{"formula": "CaTiB2O6", "sg": "No. 148", "xc": "r²SCAN", "high-frequency dielectric constant ε∞ (r2SCAN)": 3.80}
{"formula": "beta-lithium orthovanadate", "xc": "r²SCAN", "heat of formation [eV per atom]": -2.6}
{"formula": "beryllium pyrophosphate (Be2P2O7)", "sg": "No. 31", "xc": "r²SCAN", "mass density [g/cm³]": 2.45, "energy above the lowest-energy combination of other phases [meV atom⁻¹]": -2, "cohesive energy of the solid [eV per atom]": 5.74}
{"formula": "rosiaite-type lead metaantimonate", "case": "substitutional Ge impurity at the Sb site (Ge_Sb)", "xc": "r²SCAN, against HSE06's band edges", "donor ionization energy ΔED from the conduction band edge [eV]": 3.34, "height of the impurity acceptor level above the valence-band edge [eV]": 0.24, "deepest defect level measured from the nearest band edge [eV]": 0.24}
{"formula": "Bi-containing Si(001) at +2.5% strain in equilibrium with a reservoir of Cl at Δμ = −0.5 eV", "xc": "Our DFT code (r²SCAN)", "surface free energy [J m-2]": 0.893, "threshold chemical potential for clearing [eV]": -1.02, "mean surface stress ⟨f⟩ [N/m]": 0.272, "separation from the nearest phase boundary [eV]": 0.51, "energy of the segregated relative to the unsegregated state [eV]": -2.02}
{"formula": "BiIn2Ni2", "sg": "No. 164", "xc": "r²SCAN", "heat of formation [eV per atom]": -0.1}
{"formula": "AlNiPt2", "sg": "No. 139", "xc": "r²SCAN", "lowest energy among non-FM spin configurations, referenced to FM [meV per magnetic atom]": -19}
{"formula": "HfO2: polar orthorhombic HfO2 with 3 Si and 1 H added, and 3 Hf removed, in charge state −1, structure 34cf14", "xc": "Our DFT code (PBEsol)", "net change in energy since the start [eV]": -1.73}
{"formula": "In3LuBa2O8", "sg": "No. 26", "xc": "r²SCAN", "Eb (hydrogenic donor) [meV]": 24.20, "effective Bohr radius of a hydrogenic donor [angstrom]": 19.7, "static relative permittivity εr screening a point charge": 14.9}
{"formula": "VCuK2Se4", "sg": "No. 70", "xc": "r²SCAN+rVV10", "average volume per atom [Å³/atom]": 27, "observed": "volume = 27.39 Å³/atom (293 K, diffraction)"}
{"formula": "Nb4TiSi3", "sg": "No. 140", "case": "interstitial He atom (He_i)", "xc": "r²SCAN", "He binding energy (one added atom) [eV]": -3.30, "volume change on inserting one He atom [Å^3]": 3.8, "change in total cell magnetisation on addition of one helium atom [Bohr magnetons]": 0.00}
{"formula": "ReLiO2F4", "sg": "No. 113", "xc": "HSE06+D3", "net magnetic moment μ [Bohr magnetons per atom]": 0.0}
{"formula": "delta-InNi (110)", "sg": "No. 221", "case": "spin-paired calculation", "xc": "r²SCAN+rVV10", "work function [eV]": 4.6}
{"formula": "Cu3Ru on Ru/Pt(111)", "xc": "VASP (RPBE)", "d-band centre (εd) [eV]": -2.23, "lowest second-layer exchange energy [eV]": 0.12, "height of OH above the scaling line [eV]": -0.23, "η_ORR [V]": 1.70}
{"formula": "Ni2HoP2", "sg": "No. 139", "xc": "r²SCAN", "remark": "4f moments left out", "net magnetic moment μ [Bohr magnetons per atom]": 0.0}
{"formula": "ThBa2N2", "sg": "No. 164", "xc": "r²SCAN+rVV10", "average volume per atom [Å³/atom]": 26}
{"formula": "dicopper antimonide (Cu2Sb)", "sg": "No. 129", "xc": "r²SCAN", "mass density [g/cm³]": 8.53, "energy above the lowest-energy combination of other phases [meV atom⁻¹]": 31, "cohesive energy of the solid [eV per atom]": 3.41, "electronic density of states at the Fermi level N(EF) [per eV per atom]": 0.27, "observed": "density = 8.339 g/cm³"}
{"formula": "A-type samarium oxide", "xc": "r²SCAN", "remark": "4f levels left out", "calculated min. direct gap [eV]": 4.82, "observed": "Sm2O3 (cubic, Ia-3): band gap = 5.0 eV"}
{"formula": "ordered Ba0.5Ca0.5CO3", "sg": "No. 11", "xc": "r²SCAN", "ε_STH − ε_VBM [eV]": 2.10, "energy gain upon hole self-trapping [eV]": 0.84}
{"formula": "stillwellite-type BaBAsO5", "xc": "r²SCAN", "heat of formation [eV per atom]": -2.4}
{"formula": "TiC on 2.1 nm HfO2 and 0.5 nm SiO2, oxygen plane with 3 vacant, contact plane with 4 vacant, second plane with 2 O", "xc": "GGA-PBEsol", "work of separation per unit area [J m-2]": 9.42}
{"formula": "Ir3KB2", "sg": "No. 191", "case": "spin-paired calculation", "xc": "r²SCAN", "average volume per atom [Å³/atom]": 14}
{"formula": "LuLiO2", "sg": "No. 141", "xc": "HSE", "calculated band gap [eV]": 5.9}
{"formula": "NiLa2Sb", "sg": "No. 62", "xc": "r²SCAN", "average volume per atom [Å³/atom]": 28}